Simulation summary

Within r²SCAN, the (010) surface of Ta2NbP3 in Amm2 (9.9 Å film) (remark: doubtful: it includes the strain energy of another functional's geometry) is found to have a surface energy of 2.63 J/m².
Within HSE06, the (010) surface of Sr2PdO3 in Immm (7.9 Å film) is found to have an E_vac − E_VBM of 4.19 eV.
YCd4SbS4 in P4/mmm was studied in GGA-PBE, where its density of states within about 0.4 eV of the Fermi energy equals 0.197 states/eV per atom.
In5Ga3Te2Se2S4 in P3m1 was studied in LDA+SOC (remark: doubtful: it includes the strain energy of another functional's geometry), where its formation enthalpy equals -0.46 eV atom⁻¹.
Within GGA-PBEsol, substitutional As on the Te site (site 1 of 2) in Cu4SeTe3 in P-6m2 (1 in every 12 substituted) is found to have a lattice parameter a of 4.083 Å, a c-axis length of 10.35 Å, an average distance from the dopant site to its 6 nearest neighbors of 2.593 Å and a volume change per atom of -1.479 %.
Within r2SCAN+rVV10, 1T-SnSSe is found to have a calculated minimum vertical band gap of 1.738 eV.
Substitutional Sb on the S site in MgBe4SSe4 in Imm2 (1 in every 5 substituted) was studied in GGA-PBE, where its calculated largest gap near EF equals 1.703 eV and its calculated electronic gap between occupied and empty levels equals 0.510 eV.
A 2D sheet of WMoS4 in C2/m (2-layer-thick film) was studied in vdW-DF-cx, where its EA equals 4.26 eV.
Within MACE-MPA-0 (machine-learned potential), the (100) surface of CuAlH4 in Cmmm (8.8 Å thin film) is found to have a surface energy of 0.71 J/m².
Within GGA-PBE, ZrPtSi in Pnma is found to have a lattice parameter a of 6.652 Å, a cell length b of 3.924 Å and a c-axis length of 7.608 Å. Experimentally, it has a = 6.597, b = 3.902, c = 7.54 Å (295 K, diffraction, on the paper's own axes).
Within r2SCAN+D3(BJ), ThS3 in P2_1/m is found to have an incompressibility of 35 GPa.
chalcopyrite copper aluminum diselenide was studied in r²SCAN, where its calculated largest gap near EF equals 1.521 eV and its calculated electronic gap between occupied and empty levels equals 1.521 eV. As measured, it has a band gap of 2.67 eV (295 K).
A slab model of the (11-20) surface of titanium monoxide (approx. thickness 8 Å, Si instead of the outermost Ti) was studied in GGA-PBEsol, where its mean nearest-neighbor separation equals 1.995 Å, its height difference Δz between the highest and lowest atoms equals 7.208 Å and its substituent–host NN distance in the slab equals 1.884 Å.
The (11-20) surface of Sn5C4Ge in R3m (3.7 Å thin film) was studied in GGA-PBEsol, where its E_vac − E_VBM equals 4.97 eV.
Within GGA-PBEsol, a neutral Pt vacancy in PtTe in R-3m (28-atom cell) is found to have a density of states within about 0.4 eV of the Fermi energy of 0.457 states/eV per atom.
4H-zinc sulfide was studied in r²SCAN, where its lattice parameter a equals 3.808 Å and its c-axis length equals 12.46 Å. Experimentally, ZnS (P63mc) has a = 3.81, c = 12.45 Å (4H).